First-principles data

Formula & Symmetry & System & Functional & Result & experiment \\
\hline
V2WMoS8 & P-6m2, #187 & - & LDA+U & magnetization M 0.17 μB per atom & - \\
NaLaHf2O6 & Amm2, #38 & under 4 GPa pressure & DFT (PBE) & average volume per atom 13.6 Å³ per atom & - \\
NbMo2N3 & P-3m1, #164 & - & DFT (PBEsol) & average DOS within approximately ±0.4 eV of the Fermi level 0.428 states/eV per atom & - \\
hexagonal cadmium selenide & - & -1.5% strain applied along the [11-20] axis & DFT (PBE) & average volume per atom 29.9 Å³ per atom & unstrained CdSe (P63mc): volume = 28.05 Å³/atom (diffraction) \\